## MoWN2 (P3m1), under biaxial strain of -1% in the (0001) plane
GGA-PBE results
computed E_g: 0.00 eV

## zinc-blende gallium phosphide (F-43m)
GW (G0W0 from PBE) results
computed E_g: 2.18 eV
measured: band gap 2.26 eV (zinc blende, indirect)

## Sr2CsAsI2 (P-6m2)
HSE06@PBE results
computed E_g: 1.28 eV

## NiCu3Al3 (Cm), -0.75% uniaxial strain along [010]
GGA-PBEsol results
computed E_g: 0.00 eV

## KInF4 (potassium tetrafluoroindate) (I4/mcm)
HSE06@PBE results
computed E_g: 5.58 eV

## zinc-blende aluminum nitride, +2.4% [111] uniaxial strain
PW91 results
computed E_g: 3.24 eV
measured: unstrained AlN (zinc blende, F-43m): band gap 5.34 eV (indirect)

## CuAu-I GaAlAs2
PBE0@PBE results
computed E_g: 2.19 eV

## Al2YLaO6 (R32), +2% [0001] uniaxial strain
GGA-PBE results
computed E_g: 4.54 eV

## BiPb2 (P6/mmm)
GGA-PBEsol results
computed E_g: 0.00 eV

## rock-salt lead selenide
GW (G0W0 from PBE) results
computed E_g: 0.50 eV
measured: band gap 0.26 eV (295 K, optical absorption edge)

## AsMn2SbO6 (R3m)
GGA-PBE results
computed E_g: 0.00 eV

## HfGa2SrO6 (R32)
HSE06@PBE results
computed E_g: 5.05 eV

## ZrSiO4 (zirconium silicate) (R-3m), at 6 GPa
SCAN results
computed E_g: 4.03 eV
measured: ZrSiO4 (body-centred tetragonal, I41/amd) at ambient pressure: band gap 6.5 eV (approximate)

## Al2FeMn (P4/mmm)
SCAN results
computed E_g: 0.00 eV

## SnHfSr2O6 (P4/mmm), at 5 GPa
revPBE results
computed E_g: 3.03 eV

## AlB3N4 (Amm2)
HSE06@PBE results
computed E_g: 4.13 eV